Simulation summary

With GGA-PBEsol, we obtain for ordered In0.5Ga0.5N [P63mc] (at 2 GPa) a calculated band gap of 0.25 eV. As measured, In0.5Ga0.5N (alloy, wurtzite, P63mc) has a band gap of 1.75 eV (film, 295 K, optical absorption).
Calculations on ordered Si0.5Ge0.5 [P3m1] (-0.8% biaxial strain in the (0001) plane) with GGA-PBEsol yield a calculated band gap of 0.27 eV. Experimentally, Si0.5Ge0.5 (alloy, amorphous) has an optical gap of 1.43 eV (film, hydrogenated a-Si,Ge:H, about 50 at.% Ge, magnetron sputtered, Tauc plot).
With GGA-PBEsol, we obtain for a 2D sheet of WSeTe (+2.4% biaxial strain in its plane) a calculated band gap of 1.21 eV.
Calculations on Li2NbBiO6 [R3] with PBE0@PBE yield a calculated band gap of 3.50 eV.
With r2SCANh, we obtain for Cd2BeSe3 [P3m1] a calculated band gap of 2.09 eV.
Calculations on Hf3ZrO8 [Cmmm] with HSE06@PBE yield a calculated band gap of 5.42 eV.
With r²SCAN, we obtain for ZrSnS4 [P-3m1] a calculated band gap of 1.24 eV.
Calculations on CdZnSSe [P3m1] (at 6 GPa) with r²SCAN yield a calculated band gap of 1.26 eV. Measurements on Cd0.5Zn0.5S0.5Se0.5 (wurtzite, P63mc) find a band gap of 2.45 eV (film, 300 K, optical transmission).
With HSE06@PBE, we obtain for CaMgPI [R3m] a calculated band gap of 2.73 eV.
With rev-vdW-DF2, we obtain for ordered W0.25Mo0.75O3 [Pm] (+5.4% shear strain between [100] and [001]) a calculated band gap of 1.41 eV.
With GW (G₀W₀@PBE), we obtain for ordered Ga0.75Al0.25P [P-4m2] a calculated band gap of 2.11 eV.
Calculations on silicon(IV) oxide [Fd-3m] with WC yield a calculated band gap of 5.61 eV. As measured, SiO2 (phase not stated) has a band gap of 9.0 eV (indirect).
With HSE06@PBE, we obtain for Pb2CO3Br2 [P4/mbm] (at 2.5 GPa) a calculated band gap of 3.71 eV.
Calculations on Li3LaBi2 [P-3m1] (+2% biaxial strain in the (0001) plane, other dimensions held) with r2SCAN0 yield a calculated band gap of 1.11 eV.
With GGA-PBE, we obtain for H4MgO2BrCl [Cm] (on the lattice of H4MnO2BrCl) a calculated band gap of 4.31 eV.
With r2SCAN+D4, we obtain for Li2BaSi4 [Ima2] a calculated band gap of 1.14 eV.
With HSE06@PBE, we obtain for Mg2Cd2SSeTe2 [Pmm2] (+1% biaxial strain in the (001) plane) a calculated band gap of 1.89 eV.
Calculations on rock-salt silver monochloride (on the lattice of NaCl) with r²SCAN yield a calculated band gap of 1.42 eV. Experiment gives unstrained AgCl (rock-salt, Fm-3m) a band gap of 3.2 eV (300 K, indirect).
Calculations on CsAsI4 [Cmmm] with HSE06@PBE yield a calculated band gap of 1.80 eV.
With SCAN, we obtain for Zr4CSb4 [I4/mmm] a calculated band gap of 0.00 eV.
With PBE+D3(BJ), we obtain for diantimony tritelluride [R-3m] (-1% biaxial strain in the (0001) plane) a calculated band gap of 0.00 eV. Experiment gives unstrained Sb2Te3 (R-3m) a band gap of 0.3 eV (300 K).
With GW (G₀W₀@PBE), we obtain for ordered WS1.5Se0.5 [P3m1] (at 3 GPa) a calculated band gap of 1.04 eV.
Calculations on Pb2TeSeO6 [Pm] (-2% uniaxial strain along [010]) with PBE0@PBE yield a calculated band gap of 4.25 eV.
With PW91, we obtain for ordered W0.75Mo0.25O2 [P-6m2] a calculated band gap of 0.24 eV.